First-principles data

rhombohedral Al2O3 (R-3, rhombohedral) by r²SCAN -> calculated minimum vertical band gap 6.951 eV [measured: Al2O3 (sapphire, R-3c): band gap 9.0 eV (300 K)]
Al5N2AsSb2 (Cm) by PBEsol -> min. optical phonon freq. at Γ (imag. as negative) 61.11 cm^-1
tetragonal Zn2GeSiN4 (I-4, tetragonal) by r²SCAN (remark: doubtful) -> reciprocal of the direction-averaged inverse hole effective mass 1.291 m0
hcp Ir (P63/mmc, hexagonal), +3.6% biaxial strain parallel to (11-20) by optB88-vdW -> calculated band gap E_g 0.0 eV [measured: unstrained Ir (Fm-3m): band gap 0 eV (a metal, no gap)]
monoclinic Fe6CoNi2Pd3 (C2/m, monoclinic) by PET-OMat-S (machine-learned potential) -> Hill-averaged shear modulus G_H 76.45 GPa, Hill Young's modulus E_H 197.8 GPa, max. Γ phonon freq. (computed cell) 281.9 cm^-1, E_mix (ref. Fe2NiPd and Fe2CoPd, both Cmmm) 0.085 meV per atom, ν (Hill average) 0.294, longitudinal acoustic velocity (polycrystalline average) 5.360 km/s
Ti2VPd (P42/mmc) by PBEsol -> elastic stiffness constant C33 316.9 GPa, elastic stiffness constant C44 58.86 GPa, ν (Hill average) 0.316, longitudinal acoustic velocity (polycrystalline average) 6.112 km/s, polycrystalline shear wave velocity 3.172 km/s, elastic-constant Debye temperature T_D 430.9 K
Cd3HgSe2Te2 (P3m1) by vdW-DF3-opt1 -> calculated band gap E_g 0.0 eV
In3SbSe2 (Immm), at 0.5 GPa by r²SCAN+rVV10 -> density of states N(E) averaged over approximately E_F ± 0.2 eV 0.272 states/eV per atom
rhombohedral Cd3Zn2S4Se (R3m, rhombohedral), -1.5% [11-20] uniaxial strain, lateral dimensions fixed by MACE-MPA-0 (machine-learned potential) (remark: without LO-TO splitting) -> highest optical phonon frequency at Γ 312 cm^-1
rhombohedral MgCdZnS3 (R3m, rhombohedral) by evGW0@PBEsol -> calculated band gap E_g 3.0 eV
tetragonal MoMgZn2 (P4/mmm, tetragonal), same cell size and shape as MoAgZn2 by PBEsol -> density of states N(E) averaged over approximately E_F ± 0.2 eV 0.460 states/eV per atom, average electron speed at the Fermi level 5.792 10⁵ m/s, directionally averaged bare plasma frequency 5.952 eV, Drude ħω_p (ab-plane component) 6.487 eV, c-axis Drude plasma frequency 4.704 eV, ρ_0λ averaged over transport directions 9.507 10⁻¹⁶ Ω m²
rhombohedral BaSrICl3 (R3m, rhombohedral) by r²SCAN -> V/N 35 Å³/atom